Within GGA-PBEsol, InAuSn in I4/mmm, no. 139 is found to have an electronic DOS in a window of about ±0.2 eV centered on the Fermi energy of 0.438 states/eV per atom.
YSi2 (yttrium disilicide) in Cmcm, no. 63 was studied in HSE06 (remark: doubtful: it includes the strain energy of another functional's geometry), where its heat of formation equals -0.53 eV/atom.
Within rev-vdW-DF2, HfVSn3S10 in P3m1, no. 156 is found to have a highest spin moment of any atom of 1.208 Bohr magnetons.
Within r²SCAN, ordered AgAl0.5Ga0.5Se2 in I-4, no. 82 ((001) in-plane biaxial strain of +1.6%, no out-of-plane cell relaxation) is found to have a harmonic mean of the directional hole effective masses of 0.381 m0, a strain energy of 4.707 meV atom⁻¹ and a mean biaxial stress (tension positive) of 1.901 GPa.
Within r²SCAN, Sc6ZrNb in Pmm2, no. 25 is found to have an electronic DOS in a window of about ±0.2 eV centered on the Fermi energy of 1.333 states/eV per atom.
Within Stillinger-Weber (force field), wurtzite ZnS in P63mc (+3% biaxial strain in the (11-20) plane, other dimensions held) (remark: without LO-TO splitting) is found to have a maximum zone-center phonon frequency (no LO-TO splitting) of 449 cm⁻¹. In the lab, unstrained ZnS (F-43m) shows a highest zone-centre phonon of 277 cm⁻¹ (Raman scattering at room temperature).
Na4CuI5 in R-3m was studied in HSE06, where its calculated band gap Eg equals 3.40 eV.
Ta5Mo2 in C2/m, no. 12 was studied in GGA-PBEsol, where its electronic DOS in a window of about ±0.2 eV centered on the Fermi energy equals 0.880 states/eV per atom, its GH equals 79.50 GPa, its VRH-averaged elastic modulus E equals 213.4 GPa, its Poisson's ratio from the Hill-averaged bulk and shear moduli equals 0.342, its longitudinal sound speed in the polycrystalline material equals 4.642 km/s and its transverse wave speed cT in a polycrystalline solid equals 2.273 km/s.
Within r2SCANh+SOC, PbS2 (lead(IV) sulfide) in P21/c, no. 14 is found to have a calculated band gap Eg of 1.48 eV.
Within GGA-PBEsol, Pb2ZrSnO6 in P4/mmm, no. 123 is found to have a heat of formation of -1.98 eV/atom.
Within GGA-PBEsol, Li6MoO6 in R-3 is found to have a heat of formation of -2.10 eV/atom.
CaMgAuSi2 in I-4m2, no. 119 was studied in GGA-PBEsol, where its electronic DOS in a window of about ±0.2 eV centered on the Fermi energy equals 0.213 states/eV per atom, its GH equals 48.56 GPa, its VRH-averaged elastic modulus E equals 121.2 GPa, its stiffness matrix element C11 equals 134.9 GPa, its stiffness matrix element C12 equals 43.25 GPa and its stiffness matrix element C13 equals 50.13 GPa.
Within HISS, Mn3Si in Pm-3n (at 8 GPa) is found to have an electronic DOS in a window of about ±0.2 eV centered on the Fermi energy of 0.325 states/eV per atom, a degree of spin polarisation around EF of -8.65 % and a highest spin moment of any atom of 4.072 Bohr magnetons. Experiment gives Mn3Si (DO3, Fm-3m) at ambient pressure an ordered moment of 1.7 μB (for Mn, B site, neutron diffraction).
Within r²SCAN, Cd2Pb in Fm-3m, no. 225 (at the lattice parameters of Mg2Pb) is found to have an electronic DOS in a window of about ±0.2 eV centered on the Fermi energy of 0.257 states/eV per atom and a Fermi velocity averaged over the Fermi surface of 10.73 10⁵ m/s.
21H-silicon carbide in P3m1, no. 156 (+1.5% (0001) biaxial strain) was studied in LDA, where its calculated band gap Eg equals 1.50 eV. In experiments on unstrained SiC (α, P63mc), the band gap is 3.1 eV (0 K).
Pb4ZnSe3Te2 in R-3m, no. 166 was studied in r2SCAN+rVV10, where its harmonic mean of the directional hole effective masses equals 0.157 m0.